DFT results

SnInAgTe₂Se₂ (#1) by optB88-vdW (remark: doubtful: it includes the strain energy of another functional's geometry) => ΔEf -0.3 eV/atom
RhNaTe₂ (#164) by r2SCAN meta-GGA => ΔEf -0.7 eV/atom
La₃SbBiAs (#15), at 0.5 GPa by HSE06 hybrid DFT => density of electronic states g(E) within roughly 0.4 eV on either side of the Fermi level 0.100 states/eV per atom
La6MnZnN2 (I4/mmm), +1.2% biaxial strain in the (110) plane by vdW-DF2 => density of electronic states g(E) within roughly 0.2 eV on either side of the Fermi level 1.000 states/eV per atom, spin polarisation near the Fermi level -7.57 %, largest atomic spin magnetic moment 3.751 Bohr magnetons
AuK₃Se₂ (#167) by PBEsol+D3(BJ) => mean atomic volume 32 Å³/atom [measured: volume = 34.49 Å³/atom (diffraction)]
CsCaN3O6 (R3) by r2SCAN meta-GGA => unit-cell parameter a 7.813 Å, c-axis lattice parameter 9.599 Å, density ρ 3.053 g/cm^3, average distance from each atom to its closest neighbor 1.541 Å
MnCoCaGe₂ (#119), +1.5% biaxial strain in the (001) plane, other dimensions held by PET-OMat-S (machine-learned potential) (remark: without LO-TO splitting) => maximum zone-center phonon frequency (no LO-TO splitting) 270 cm^-1
Hg₃S₂Se (#15) by r2SCAN meta-GGA => lowest optical phonon frequency at Γ (imaginary shown as negative) 25.32 cm^-1
SrZrCu2Zn2 (P-3m1) by DFT (PBEsol) => lowest optical phonon frequency at Γ (imaginary shown as negative) 73.68 cm^-1, ρph(300 K) in the ab plane 21.96 uOhm cm, c-axis resistivity due to electron-phonon scattering at 300 K 138.4 uOhm cm, e-ph coupling constant 0.449, electron mean free path at 300 K 4.859 nm
ordered LiCl₀.₅Br₀.₅ (#166) by HSE06 hybrid DFT => mean atomic volume 19 Å³/atom
YAuO2 (R-3m) by HSE06 hybrid DFT (remark: doubtful: two programs disagree under PBEsol) => median of the optical transition energies 8.090 eV
In2GaAlSb4 (Amm2) by DFT-LDA => mean atomic volume 31 Å³/atom
PdMg₂O₄ (#65) by WC => mean atomic volume 11 Å³/atom
Al₂InP₂As (#8) by DFT-LDA => longitudinal sound speed in the polycrystalline material 5.923 km/s, speed of sound (shear waves, polycrystal) 3.266 km/s, θD from elastic constants 385.5 K
Bi2SnTe (I-42d) by DFT-LDA => density of electronic states g(E) within roughly 0.2 eV on either side of the Fermi level 0.609 states/eV per atom
ZnCdTl₂F₆ (#123), +2.4% biaxial strain in the (001) plane by r2SCAN meta-GGA => mean atomic volume 16 Å³/atom
Lu₂AsTe (#166) by PET-MAD-S 1.6 (machine-learned potential) => compression modulus 78 GPa
SrBaLi₂Sb₂ (#164) by N12 => ΔEf -0.8 eV/atom
NbScSr₂O₆ (#12) by vdW-DF-cx => theoretical min. direct gap 3.019 eV
Ga5AlP4As2 (P3m1) by PET-MAD-S 1.6 (machine-learned potential) => elastic stiffness c44 37.64 GPa, Voigt-Reuss-Hill Poisson ratio ν_VRH 0.241, calculated Vickers hardness (empirical relation) 6.858 GPa, longitudinal sound speed in the polycrystalline material 5.620 km/s, speed of sound (shear waves, polycrystal) 3.281 km/s, θD from elastic constants 390.8 K
La3SbBi2 (Immm) by HSE06 hybrid DFT => theoretical band gap 0.0 eV
TlCaO₆Cl (#149) by GAM => ΔEf -0.2 eV/atom
CaNiSi (P4/nmm) by r2SCAN meta-GGA (remark: without LO-TO splitting) => maximum zone-center phonon frequency (no LO-TO splitting) 329 cm^-1
ZrHf₅O₆ (#174) by r2SCAN+SOC => mean atomic volume 13 Å³/atom
Al₄Ta₂Ti (#139) by SevenNet-0 (machine-learned potential) => compression modulus 120 GPa
AlPdTa (#107) by r2SCAN+D3(BJ) => ρ0λ within the basal plane 13.70 10⁻¹⁶ Ω m², (ρλ)_c 25.07 10⁻¹⁶ Ω m²
BiTl₂Ag₃O₆ (#12), +1.6% biaxial strain in the (100) plane, other dimensions held by HSE06 hybrid DFT => lowest optical phonon frequency at Γ (imaginary shown as negative) 29.53 cm^-1
MgCd2HgTe4 (P-42m) by DFT (PBEsol) => mean atomic volume 34 Å³/atom
ZnBe₃Se₄ (#215) by M11 => theoretical min. direct gap 7.764 eV
Heusler SnPd₂Ti (#225) by DFT (PBEsol) (remark: without LO-TO splitting) => maximum zone-center phonon frequency (no LO-TO splitting) 180 cm^-1
AuFrS (#63) by DFT (PBEsol) => modulus of rigidity (Hill average) 4.71 GPa, isotropic Young's modulus in the Voigt–Reuss–Hill (VRH) scheme 12.75 GPa, Voigt-Reuss-Hill Poisson ratio ν_VRH 0.353, longitudinal sound speed in the polycrystalline material 1.772 km/s, speed of sound (shear waves, polycrystal) 0.844 km/s
IrTiSi (#189) by r2SCAN meta-GGA => ΔEf -1.0 eV/atom